1. In3GaP3Sb (space group Cm): GGA-PBEsol cell volume per atom 26.0 Å³ per atom
2. triclinic C₁₆H₂₂Br₆F₂Sb₂Sn (space group P-1, No. 2): HSE06+D3(BJ) calculated smallest direct gap 2.970 eV, GH 3.86 GPa, Young's modulus E in the Hill approximation 10.15 GPa, Poisson's ratio (Voigt–Reuss–Hill average) 0.313
3. Ti2Cu3 (space group I4/mmm), +0.75% shear strain between [001] and [100]: GGA-PBEsol DOS within ~0.2 eV of EF 0.918 states/eV per atom, spin polarisation of the electronic states near the Fermi level -3.77 %, maximum spin magnetic moment on a single atom 0.262 Bohr magnetons, E(ε) − E(0) 0.183 meV atom⁻¹, shear stress σs 0.578 GPa
4. LaZnGa2Al4 (space group P4/mmm): HSE (remark: doubtful) DOS within ~0.2 eV of EF 0.260 states/eV per atom
5. CrVZrN3 (space group P3m1), +0.75% biaxial strain in the (0001) plane: GGA-PBEsol cell volume per atom 9.6 Å³ per atom
6. trigonal Hg₃Zn₃Se₄Te₂ (space group P3m1, No. 156): r²SCAN cell volume per atom 28.0 Å³ per atom
7. Ni8Zn (space group I4/mmm), -2% uniaxial strain along [110]: r²SCAN calculated band gap 0.00 eV
8. Cu7Pb (space group I4/mmm): HISS (remark: doubtful: it relaxed to a cell whose proportions differ from the given one's by over 8%) bulk elastic modulus 106 GPa
9. monoclinic ordered WS₁.₅Te₀.₂₅Se₀.₂₅ (space group Pm, No. 6): r2SCAN+rVV10 (remark: doubtful: it includes the strain energy of another functional's geometry) formation enthalpy -0.78 eV atom⁻¹
10. trigonal CaYLi₂Pb₂ (space group P-3m1, No. 164), in the CaYLi₂Sn₂ lattice: r2SCAN+SOC DOS within ~0.2 eV of EF 0.411 states/eV per atom
11. zircon-type scandium phosphate: r²SCAN cell volume per atom 10.5 Å³ per atom; vs experiment: volume 10.43 Å³/atom (diffraction)
12. BaSrMg5Ag5 (space group Pmmm): AM05 DOS within ~0.4 eV of EF 0.512 states/eV per atom
13. rhombohedral Pb₃Ge₁₂Si (space group R3m, No. 160): HSEsol calculated band gap 0.00 eV
14. orthorhombic RbPrCdSe₃ (space group Cmcm, No. 63): GGA-PBEsol mass per unit volume 5.227 g/cm^3, mean nearest-neighbour (NN) spacing 2.807 Å, unit cell dimension a 4.319 Å, lattice constant b 15.13 Å, lattice constant c 11.20 Å, mean bond length between the Rb site and its 13 nearest neighbours 3.841 Å
15. orthorhombic Cl₃F (space group Cmc2₁, No. 36): HSE06+BSE binding energy of the lowest zero-momentum exciton 3.550 eV, lowest optically allowed excitonic transition energy 3.034 eV
16. Nb12WO33 (space group C2), -0.5% biaxial strain in the (100) plane: r²SCAN cell volume per atom 13.8 Å³ per atom
17. MnFe2PtPd2 (space group P4mm): r²SCAN magnetization M 0.00 μB per atom
18. orthorhombic Mn₃Al₄ (space group Immm, No. 71): PBEsol+DMFT calculated band gap 0.00 eV
19. monoclinic HfGeSi₂O₈ (space group Pm, No. 6): r²SCAN formation enthalpy -2.77 eV atom⁻¹
20. Hf2TaSi2Ge (space group Cmmm): r2SCAN+SOC DOS within ~0.2 eV of EF 0.455 states/eV per atom
21. monoclinic RbKTe₅ (space group Cm, No. 8): r²SCAN me* 0.20 m₀
22. trigonal AgPtB (space group P-3m1, No. 164), -2% strain applied along the [11-20] axis: HSE12s (remark: doubtful: the cells may differ in a second way, such as a distortion that only some of them made, so their differences needn't come from the stated change) DOS within ~0.4 eV of EF 0.308 states/eV per atom
23. tetragonal HfPd₂In (space group P4/mmm, No. 123): GGA-PBEsol cell volume per atom 17.7 Å³ per atom
24. cubic La₃Cu₃Sb₄ (space group I-43d, No. 220), biaxial ε∥ = +1.5%, (110) plane: GGA-PBEsol 50th-percentile optical transition energy 2.041 eV, E(ε) − E(0) 5.268 meV atom⁻¹, average in-plane stress (σxx + σyy)/2 (tensile > 0) 2.438 GPa